Crystal; Space group; Case; Functional; Remark; ΔHf [eV/atom]; measured
TiSiC2; R3m; -; r²SCAN; -; -0.23; -
HfZrCl8; P2; -; r²SCAN+D3(BJ); -; -2.15; -
Mg2CdCl6; P-31m; -; vdW-DF-C09; -; -1.92; -
rock-salt YSb; Fm-3m; -; GGA-PBEsol; -; -1.21; formation enthalpy = -249.3 kJ/mol (powder, high-temperature direct synthesis calorimetry)
PdTa2S4TeSe; Cm; -; LAK; doubtful: it includes the strain energy of another functional's geometry; -0.78; -
CsCl-type HfRu; -; -; PET-MAD-S 1.6 (machine-learned potential); -; -0.88; formation enthalpy = -183.6 kJ/mol (calorimetry)
3R-TaS2; R3m; -; PET-MAD-S 1.6 (machine-learned potential); doubtful: it includes the strain energy of another functional's geometry; -1.21; TaS2 (phase not stated): formation enthalpy = -354 kJ/mol, or -1.223 eV/atom (298.15 K)
Cr4Mo3WN8; P-3m1; -; GGA-PBE; doubtful; -0.40; -
Ga5As3Sb2; Cm; -; rev-vdW-DF2; -; -0.22; -
LaPtIn; P-62m; -; rev-vdW-DF2; doubtful: it includes the strain energy of another functional's geometry; -0.96; -
SiS2O6; P2_1/c; -; SevenNet-l3i5 (machine-learned potential); -; -1.49; -
Bi2Sb2SeTe5; C2/m; -; r²SCAN+rVV10; doubtful: it includes the strain energy of another functional's geometry; -0.22; -
AgBiCrMoO8; I-4; -; r²SCAN; doubtful: it includes the strain energy of another functional's geometry; -1.66; -
Ti2Mo2CN; I-4m2; -; RPBE; doubtful: it includes the strain energy of another functional's geometry; -0.60; -
Hf2VS6; C2/m; -; PBE+D3(BJ); -; -1.39; -
Ni3In2Bi2; C2/m; -; GGA-PBEsol; -; -0.07; -
HfZrGe2O8; I-4; -; r²SCAN; doubtful: it includes the strain energy of another functional's geometry; -2.86; -
Ti2InN3; P-3m1; -; GGA-PBEsol; -; -1.13; -
Si2AsP; Cm; two-dimensional structure, 1 layer; PET-OMat-S+D3(BJ) (machine-learned potential); -; -0.03; -
rock salt lithium chloride; -; -; LAK; doubtful: it includes the strain energy of another functional's geometry; -2.13; formation enthalpy = -408.6 kJ/mol, or -2.117 eV/atom (298 K)
ScInGa2Al4O12; P1; -; LDA; doubtful: it includes the strain energy of another functional's geometry; -2.92; -
CaF2; Pnma; -; PBEsol+D3(BJ); doubtful: it includes the strain energy of another functional's geometry; -3.97; CaF2 (Fm-3m): formation enthalpy = -1220 kJ/mol (298 K)
ε-Ag3Sn; Pmmn; -; GGA-PBEsol; -; -0.05; formation enthalpy = -18.76 kJ/mol (298.15 K, solid-state EMF at 327-427 K)
WSSe; P-3m1; two-dimensional structure, 1 layer; LDA; doubtful: it includes the strain energy of another functional's geometry; -0.75; -